Calculated properties

* KBrI2 in P63/mmc: r²SCAN+D3(BJ) atomic volume 55.6 Å³ per atom
* Na2HgSe2 in I4/mmm: r2SCAN atomic volume 29.5 Å³ per atom
* PtSe in R3m, (0001)-plane biaxial strain: +1%: r²SCAN+SOC atomic volume 19.5 Å³ per atom
* GdScO3 (gadolinium scandate) in Pnma, -3% [001] uniaxial strain: HISS atomic volume 12.3 Å³ per atom [experiment: unstrained GdScO3 (Pnma): volume 12.47 Å³/atom (diffraction)]
* Bi4O7 in P-1, (100)-plane biaxial strain: +3%: SevenNet-l3i5 (machine-learned potential) atomic volume 16.7 Å³ per atom [experiment: unstrained Bi4O7 (P-1): volume 15.47 Å³/atom (diffraction)]
* Nb3Pd in Pm-3n: PET-OMAD-S (machine-learned potential) atomic volume 16.9 Å³ per atom
* LaAl3 in Pmmn: PET-OMAD-S (machine-learned potential) atomic volume 21.1 Å³ per atom
* luzonite-type In0.25Ga0.75P: GFN1-xTB (tight binding) atomic volume 23.1 Å³ per atom
* α-germanium telluride: AM05 atomic volume 26.4 Å³ per atom [experiment: GeTe (Fm-3m): volume 27.16 Å³/atom (diffraction)]
* KNaAu2Te2 in Amm2: r2SCAN atomic volume 33.2 Å³ per atom
* O (oxygen) in Cmcm: r²SCAN+rVV10 atomic volume 10.8 Å³ per atom
* fcc iridium, (111)-plane biaxial strain: -0.8%: r²SCAN+D3(BJ) atomic volume 13.9 Å³ per atom [experiment: unstrained Ir (Fm-3m): volume 14.15 Å³/atom (diffraction)]
* SrMgZnGa2 in I-4m2, +0.75% biaxial strain in the (110) plane: mBEEF atomic volume 22.1 Å³ per atom
* CuHg2InSe4 in I-4: PBEsol atomic volume 26.3 Å³ per atom
* As2O3 (arsenic trioxide) in Fdd2: optB88-vdW atomic volume 17.5 Å³ per atom [experiment: As2O3 (P21/c): volume 16.56 Å³/atom (diffraction)]
* SiP (silicon phosphide) in R-3m, at 3 gigapascals: optPBE-vdW atomic volume 19.7 Å³ per atom [experiment: SiP (Cmc21) at ambient pressure: volume 20.64 Å³/atom (293 K, diffraction)]
* ordered InP0.75As0.25 in R-3m: HSE12s atomic volume 21.1 Å³ per atom
* RbCdIrBr4Cl2 in C2: BEEF-vdW atomic volume 34.3 Å³ per atom
* half-Heusler TiPtGe in F-43m, +0.8% biaxial strain in the (001) plane: PBEsol atomic volume 17.3 Å³ per atom
* Cu2Al2Se3S in C2: PBEsol atomic volume 20.4 Å³ per atom
* NiAgCu3 in Imm2, (001)-plane biaxial strain: +3%: r2SCAN atomic volume 12.7 Å³ per atom
* NaRa2O6Br in Fm-3m, (001)-plane biaxial strain: -1%: r2SCAN atomic volume 14.4 Å³ per atom
* SrPd2Ga3 in P6/mmm: vdW-DF3-opt1 atomic volume 18.4 Å³ per atom
* RbCaSbI6 in P312, (0001)-plane biaxial strain: +1.5%: r2SCAN atomic volume 48.9 Å³ per atom